Calculated properties

- Cs2AgInCl6 double perovskite (Fm-3m), on the r2SCAN+rVV10 structure: evGW0 theoretical band gap Eg 3.68 eV
- titanium difluoride (Pc, monoclinic): r2SCAN+U+rVV10 theoretical band gap Eg 1.20 eV
- Cu2PaF8 (copper protactinium fluoride) (I-42m, tetragonal): HSE06 theoretical band gap Eg 0.16 eV
- BaAg2SnS4 (barium silver tin sulfide) (I222, orthorhombic), geometry: r2SCAN: G₀W₀@r2SCAN theoretical band gap Eg 1.74 eV [experiment: band gap = 1.77 eV (powder, UV-Vis-NIR diffuse reflectance)]
- CuCr3O8 (copper chromium oxide) (C2/m, monoclinic): HSE06 theoretical band gap Eg 0.70 eV
- Rb3Pu2HfTe6 (C2/m): HSE06 theoretical band gap Eg 0.16 eV
- Fr2FeCl6 (francium iron chloride) (Fm-3m, cubic): HSE06 theoretical band gap Eg 0.26 eV
- La2Ag2Ti3O10 (I4/mmm): GW (G₀W₀@r2SCAN) theoretical band gap Eg 3.73 eV
- delafossite silver indium oxide (R-3m, rhombohedral): MS2 theoretical band gap Eg 0.30 eV [experiment: band gap = 1.9 eV (α, delafossite)]
- Ag2ZnGeTe4 (I-4): GW (G₀W₀@r2SCAN) theoretical band gap Eg 0.98 eV
- geikielite (magnesium titanate) (R-3, rhombohedral), geometry: r2SCAN: G₀W₀@PBE theoretical band gap Eg 5.68 eV [experiment: band gap = 3.7 eV (298 K)]
- lanthanum copper oxysulfide (P4/nmm, tetragonal), geometry: r2SCAN: G₀W₀@r2SCAN, plus r2SCAN's shift by spin-orbit coupling theoretical band gap Eg 3.09 eV [experiment: band gap = 3.1 eV (298 K)]
- CoInPaS3 (cobalt indium protactinium sulfide) (Cmcm, orthorhombic): HSE06 theoretical band gap Eg 0.84 eV
- CuZnGaSe3 (copper zinc gallium selenide) (Cm, monoclinic): GW (G₀W₀@r2SCAN) theoretical band gap Eg 1.27 eV
- K2NpSnCl8 (P2/m): HSE06 theoretical band gap Eg 1.92 eV
- Ca4Pu3ZrN8 (calcium plutonium zirconium nitride) (R-3m, rhombohedral): r2SCAN theoretical band gap Eg 0.23 eV